At the DFT (r2SCAN) level, MgLaNiSi2 in I-4m2, #119 (in the unit cell of MgLaPdSi2) shows a phonon-limited in-plane resistivity ρab at 300 K of 20.77 uOhm cm, a phonon contribution to the c-axis resistivity at 300 K of 29.27 uOhm cm, an electron-phonon interaction constant lambda of 0.249 and a mean free path of electrons at 300 K of 9.979 nm.
According to r2SCAN-L, Zr2Ni2Sn in Cmmm, #65 has a volume of 17.7 A^3/atom. In the lab, Zr2Ni2Sn (P4/mbm) shows a volume of 17.05 Å³/atom (diffraction).
At the DFT-PBEsol level, CaZnOTe in P63mc, #186 shows a CBM effective mass of 0.23 m0.
At the OFR2 level, LaNi2B2 in C2/c (remark: doubtful: it includes the strain energy of another functional's geometry) shows a formation energy per atom of -0.51 eV per atom.
At the hybrid DFT (HSE06) level, MgAg2SiTe4 in I-42m, #121 (-3% (100) biaxial strain) shows a volume of 30.7 A^3/atom.
At the DFT (LDA) level, Ti3Zn2CuGa6 in C2/m, #12 shows a volume of 14.0 A^3/atom.
According to MACE-MPA-0+D3(BJ) (machine-learned potential), Lu2Sc2S3O4 in Amm2 has a formation energy per atom of -3.03 eV per atom.
According to DFT (r2SCAN), Li2PbBr4 in C2/m has a directional harmonic mean hole mass ⟨1/mh*⟩⁻¹ of 1.063 m0.
At the SCAN+rVV10 level, CdZn2SeTe2 in P2 (-1.2% uniaxial strain along [010]) shows a volume of 25.1 A^3/atom.
At the r2SCAN+rVV10 level, VPd2Al in Fm-3m, #225 (remark: not the ground state) shows a magnetization M of 0.59 μ_B/atom.
According to hybrid DFT (HSE06), RbIrS2 in R3m, #160 has a calculated Eg of 2.32 eV.
At the DFT (r2SCAN) level, MgZnHg4Se4Te2 in Cm, #8 (at p = 8 GPa) (remark: without LO-TO splitting) shows a highest optical phonon frequency at Γ of 357 cm⁻¹.
According to PET-OMAD-S+D3(BJ) (machine-learned potential), Mg3Nb2O8 in R-3m, #166 has a wavenumber of the lowest-lying optical phonon at the Brillouin zone centre (negative if imaginary) of 100.8 cm⁻¹.
At the PET-OMat-S (machine-learned potential) level, Ba2TiGeO6 in Fm-3m (remark: without LO-TO splitting) shows a highest optical phonon frequency at Γ of 668 cm⁻¹.
At the hybrid DFT (HSE06) level, Al2PAs in P3m1, #156 (-1.2% (0001) biaxial strain) shows a volume of 21.2 A^3/atom.
At the DFT-PBEsol level, BaAgCuZn in R3m, #160 shows a basal-plane resistivity scaling figure of merit (ρ0λ) of 11.29 10⁻¹⁶ Ω m², an out-of-plane (c-axis) ρλ product of 22.37 10⁻¹⁶ Ω m², a Poisson's ratio (Voigt–Reuss–Hill average) of 0.324, a vL (polycrystal) of 3.308 km s⁻¹, a vt (polycrystal) of 1.689 km s⁻¹ and a Debye characteristic temperature from elastic data of 196.7 K.
According to DFT-PBEsol, AuAg3 in I4/mmm, #139 (-2% (001) biaxial strain) has a volume of 16.5 A^3/atom.
According to DFT (r2SCAN), KNa2P in Pmmn, #59 (+1.5% (001) biaxial strain) (remark: without LO-TO splitting) has a highest optical phonon frequency at Γ of 232 cm⁻¹.
At the vdW-DF2 level, Ru2AlP in P4/mmm, #123 shows a wavenumber of the lowest-lying optical phonon at the Brillouin zone centre (negative if imaginary) of 89.45 cm⁻¹.
According to r2SCAN+D3(BJ)-ATM, CsYBiH in P3m1 (on the lattice of CsInBiH) has a static relative permittivity of 8.0.
At the MACE-MPA-0 (machine-learned potential) level, SrRhGa in P4/nmm (-1.5% biaxial strain in the (001) plane) shows a wavenumber of the lowest-lying optical phonon at the Brillouin zone centre (negative if imaginary) of 84.05 cm⁻¹.
At the DFT-PBEsol level, lithium tetrafluoroaurate in C2/m, #12 shows a static relative permittivity of 7.9.
At the DFT (r2SCAN) level, LaPdAuZn in R3m, #160 shows a D(E) averaged from about 0.2 eV below to about 0.2 eV above EF of 0.493 states/eV per atom and a ⟨vF⟩ of 5.882 10⁵ m/s.
At the DFT-PBEsol level, Mg2SrWO6 in C2/m, #12 (in the unit cell of Cd2SrWO6) shows a calculated Eg of 2.20 eV.